Computed values

| crystal | space group | functional | theoretical band gap [eV] | expt. |
|---|---|---|---|---|
| orthorhombic CaIr$_{4}$Ga$_{4}$ | No. 44 | DFT-r2SCAN | 0.00 | - |
| monoclinic CsAs | No. 14 | DFT-HSE06 | 1.20 | - |
| Cs2Mn3S4 | Ibam | DFT-HSE06 | 3.57 | - |
| cubic Ba$_{2}$BiTaO$_{6}$ | - | r2SCANh | 3.66 | Ba2BiTaO6 (R-3): band gap 3.2 eV (film, 40 nm, optical absorption) |
| Cs2BiInI6 | C2/m | DFT-r2SCAN | 0.83 | - |
| orthorhombic Te$_{2}$SO$_{7}$ | No. 31 | DFT-HSE06 | 4.20 | - |
| rhombohedral Rb$_{2}$Sn$_{2}$O$_{3}$ | No. 166 | GW (G0W0 from HSE06) | 2.64 | - |
| Ba3Cu2Mn4S8 | C2/m | DFT-r2SCAN | 0.98 | - |
| cubic Cs$_{2}$AgAlF$_{6}$ | No. 225 | DFT-HSE06 | 5.70 | - |
| orthorhombic Ba$_{2}$Nb$_{3}$O$_{9}$ | No. 65 | DFT-r2SCAN | 0.00 | - |
| hexagonal In$_{3}$TaS$_{2}$ | No. 187 | r2SCAN+rVV10 | 0.00 | - |
| Cs4BSe2I3 | P2/m | DFT-HSE06 | 4.11 | - |
| Rb2NaBiBr6 | Fm-3m | DFT-HSE06 | 3.88 | - |
| orthorhombic ZrNbAl | No. 62 | DFT-r2SCAN | 0.00 | - |
| orthorhombic Ca$_{4}$LaSbTe$_{4}$ | No. 65 | DFT-r2SCAN | 0.60 | - |
| AgInTe2 | P-4m2 | r2SCAN+rVV10 | 0.26 | AgInTe2 (I-42d): band gap 0.96 eV |
| monoclinic K$_{4}$(B$_{3}$H$_{8}$)$_{2}$(B$_{12}$H$_{12}$) | No. 12 | GW (G0W0 from r2SCAN) | 8.22 | - |
| orthorhombic RbPaF$_{6}$ | No. 67 | r2SCAN+rVV10 | 4.59 | - |
| rhombohedral YZrO$_{2}$N | No. 160 | DFT-r2SCAN | 2.30 | - |
| CdCr2O5 | P-1 | DFT-PBE | 0.00 | - |
| orthorhombic Cs$_{2}$MgGe$_{4}$ | No. 70 | DFT-HSE06 | 1.48 | - |
| SrAlGeH | P3m1 | DFT-PBE | 0.67 | - |
| T-La$_{2}$CuO$_{4}$ | No. 139 | DFT-HSE06 | 2.80 | - |
| KNaVF6 | P4/nmm | DFT-HSE06 | 3.37 | - |
| orthorhombic SrMgSn | No. 62 | DFT-PBE | 0.00 | - |
| MgMnTiO4 | Imma | r2SCAN+U | 2.15 | - |
| SnCl4 | P21/c | r2SCAN+rVV10 | 3.75 | - |
| monoclinic Cs$_{2}$WO$_{4}$ | No. 12 | DFT-HSE06 | 6.31 | - |
| Mn3Ga2Al | Cmmm | DFT-PBE | 0.00 | - |
| cubic HeZnTe | No. 216 | HSEsol | 2.49 | - |
| K4Na2TeO6 | P21/c | DD-r2SCANH with spin-orbit coupling | 6.13 | - |
| orthorhombic Ba$_{2}$CdAs$_{2}$ | No. 36 | DFT-HSE06 | 1.02 | - |